DFT results

InAlSe3 (R-3) | DFT-r2SCAN | mean atomic volume: 23.1 Å3/atom
LaBiAl$_2$O$_6$ (R32) | DFT-PBE | mean atomic volume: 11.1 Å3/atom
ordered Mg$_{0.25}$Zn$_{0.75}$O (Pm) | PET-OMAD-S (machine-learned potential) | mean atomic volume: 11.8 Å3/atom
CaCdZnSe$_3$ (P3m1) | DFT-r2SCAN | mean atomic volume: 28.6 Å3/atom
CdSb$_2$ (P2$_1$/m) | PET-MAD-S 1.6 (machine-learned potential) | mean atomic volume: 28.4 Å3/atom
Mn$_2$Ni$_4$ZnGe (C2/m), uniaxial [001] strain of -1.2% | MACE-MPA-0 (machine-learned potential) | mean atomic volume: 12.1 Å3/atom
lanthanum indate (LaInO$_3$) (P3m1) | SevenNet-l3i5 (machine-learned potential) | mean atomic volume: 15.3 Å3/atom [experiment: LaInO3 (Pnma): volume 13.97 Å³/atom (295 K, diffraction)]
PtPdSi$_2$ (Pmc2$_1$), uniaxial [001] strain of +1% | DFT-r2SCAN | mean atomic volume: 15.0 Å3/atom
B2 AlCo (Pm$\bar{3}$m) | DFT-PBE | mean atomic volume: 11.6 Å3/atom
Ti$_2$CN (P4/mmm) | SevenNet-l3i5 (machine-learned potential) | mean atomic volume: 10.0 Å3/atom
ordered W$_{0.5}$Mo$_{0.5}$O$_3$ (Fm$\bar{3}$m), (001) biaxial strain, ε = +1.2% | DFT-r2SCAN | mean atomic volume: 14.0 Å3/atom
MgZn2O3 (P3m1), +1.5% biaxial strain in the (10-10) plane | DFT-PBEsol | mean atomic volume: 12.0 Å3/atom